Calculated properties

| crystal | space group | system | method | remark | result | observed |
|---|---|---|---|---|---|---|
| SnBi$_{2}$Te$_{4}$ | I$\bar{4}$m2, tetragonal | -1% [001] uniaxial strain | rev-vdW-DF2 | - | volume 36.3 Å³ per atom | - |
| LaYPt$_{4}$Sn$_{4}$ | P4mm, tetragonal | - | PBE | - | density of states at the Fermi level 0.601 states/eV per atom | - |
| sulphotsumoite (Bi$_{3}$Te$_{2}$S) | - | (0001) plane strained biaxially by -2.4% | PBE+D3(BJ) | - | lowest Γ-point phonon frequency excluding acoustic modes (imaginary reported as negative) 18.74 cm^-1 | - |
| CoRuNi$_{2}$Si$_{4}$ | Pm, monoclinic | - | MACE-MPA-0 (machine-learned potential) | - | lowest Γ-point phonon frequency excluding acoustic modes (imaginary reported as negative) 122.6 cm^-1 | - |
| Ti$_{2}$Cl$_{3}$Br$_{3}$ | - | two-dimensional structure, in-plane ε$_{xx}$ = ε$_{yy}$ = +0.5% | PBE+rVV10L | doubtful | EA 5.01 eV | - |
| InAl$_{2}$NAs$_{2}$ | I$\bar{4}$m2, tetragonal | - | LDA | - | formation energy from the elements -0.45 eV atom⁻¹ | - |
| L10 NiZn | P4/mmm | +3% biaxial strain in the (001) plane, other dimensions held | PET-MAD-S 1.6 (machine-learned potential) | - | E(ε) − E(0) 18.44 meV atom⁻¹; ⟨σ$_{∥}$⟩ (tension positive) 7.947 GPa | - |
| eta-Hf3N2 | R-3m | -1% uniaxial strain along [0001] | PBEsol | - | density of states N(E) averaged over approximately E$_{F}$ ± 0.2 eV 0.316 states/eV per atom | - |
| SrBiO$_{2}$I | Cmcm, orthorhombic | (010) plane strained biaxially by +1% | PBEsol | - | volume 22.8 Å³ per atom | unstrained SrBiO2I (Cmcm): volume 22.80 Å³/atom (diffraction) |
| V$_{2}$AlC MAX phase | - | (0001) plane strained biaxially by +1% | PBE | - | volume 12.2 Å³ per atom | - |
| Na2RuO3 | C2/m | - | LDA | doubtful | volume 10.7 Å³ per atom | Na2RuO3 (C2/c): volume 11.30 Å³/atom (diffraction) |
| TaVO$_{5}$ | P2/m, monoclinic | pressurized to 5 GPa | PBEsol | - | volume 11.9 Å³ per atom | TaVO5 (Pnma) at ambient pressure: volume 16.19 Å³/atom (diffraction) |